Computed values

Task: estimate the r2SCAN meta-GGA result for MoCr2Ge (space group P42/mmc).
Answer: distance between nearest chromium atoms 2.33 Å, distance between nearest molybdenum atoms 2.45 Å and Cr–Ge nearest-neighbor distance 2.65 Å

Q: What does r2SCAN meta-GGA give for Ti2V2Ru (space group I4/mmm, no. 139)?
A: The stiffness matrix element C11 is 290 GPa, the stiffness matrix element C12 is 96.2 GPa, the stiffness matrix element C13 is 83.9 GPa, the stiffness matrix element C33 is 233 GPa, the stiffness matrix element C44 is 72.1 GPa and the stiffness matrix element C66 is 80.4 GPa.

Q: What does r2SCAN meta-GGA give for VMn2As (space group Fm-3m, no. 225)?
A: The L* (CIELAB colour) is 81, the a* coordinate in CIELAB color space is 3, the CIELAB b* is 2 and the CIELAB chroma C* is 4.

Task: estimate the r²SCAN+rVV10 result for Sr2CaGeN (space group P4/mmm, no. 123).
Answer: compression modulus 52 GPa

Q: What does r²SCAN+U give for MnV2O6 (space group C2/c, no. 15)?
A: The compression modulus is 54 GPa.

Q: What does r²SCAN+rVV10 give for Tl3ErSc2Te6 (space group C2/m, no. 12)?
A: The electron band mass is 0.83 mₑ.

Task: estimate the r2SCAN meta-GGA result for In8GaBi2 (space group C2/m, no. 12).
Answer: small-sphere absorption in water over the 400–700 nm range 7.4 μm²/μm³ and small-sphere absorption in water over the 700–1350 nm range 1.8 μm²/μm³

Task: estimate the r2SCAN meta-GGA result for RbCuCdO2 (space group P2/c, no. 13).
Answer: electron effective mass along a direction 2° from [100] 0.71 mₑ, conduction-band effective mass at 2° from the normal to the (001) plane 0.79 mₑ and electron m* (∥ b) 1.7 mₑ

Q: What does r2SCAN meta-GGA give for KLiZnP2O7 (space group Pmc2_1, no. 26)?
A: The mean atomic volume is 13.4 Å^3/atom.
In experiments on it, the volume is 13.45 Å³/atom (diffraction).

Q: What does r²SCAN+rVV10 give for GeSiTe3 (space group P-31m, no. 162)?
A: The average Bader volume of Ge is 19.1 Å³, the average Bader volume of Si is 16.3 Å³ and the average Bader volume of Te is 36.5 Å³.

Task: estimate the r2SCAN meta-GGA result for Na4Sc3TcO8 (space group R-3m, no. 166).
Answer: E_hull 56 meV atom⁻¹, atomisation energy per atom 5.54 eV per atom and density 4.10 g/cm³

Q: What does r2SCAN meta-GGA give for Sr2Zn5Sn3 (space group Ibam, no. 72)?
A: The ρ × λ (worst axis) is 36.7 ×10⁻¹⁶ Ω m².

Task: estimate the r²SCAN+U result for Ba3NiTa2O9 (space group P-3m1, no. 164).
Answer: average Bader volume of Ba 21.2 Å³, average Bader volume of Ni 9.0 Å³, average Bader volume of Ta 8.9 Å³ and average Bader volume of O 12.6 Å³

Task: estimate the r2SCAN meta-GGA result for La3Pt2Si3 (space group Cmcm, no. 63).
Answer: La 5d contribution to N(EF) in states per eV per La atom 0.38, La 4f contribution to N(EF) in states per eV per La atom 0.058, Pt 5d contribution to N(EF) in states per eV per Pt atom 0.19 and Si 3p contribution to N(EF) in states per eV per Si atom 0.34

Task: estimate the r²SCAN+rVV10 result for ZrInBi (space group P4/nmm, no. 129).
Answer: abs(CQ) for In 132 MHz, highest pure quadrupole resonance frequency of indium 22.0 MHz, principal component of the electric field gradient at the bismuth site 15.0 ×10²¹ V/m², EFG asymmetry (Bi) 0.00, abs(CQ) for Bi 153 MHz and highest pure quadrupole resonance frequency of bismuth 25.6 MHz

Q: What does r²SCAN+SOC give for C6H16N2O6 (space group P2_1, no. 4)?
A: The SOC-induced valence-band spin splitting is 0.00 meV and the conduction-band spin splitting is 0.00 meV.